Benchmark for C6H18Mn2O16 (P-1)

### Volume
| source | value | notes |
|---|---|---|
| r²SCAN+U+rVV10 | 8.63 Å³/atom | calculated |
| experiment | 9.05 Å³/atom | 293 K, diffraction |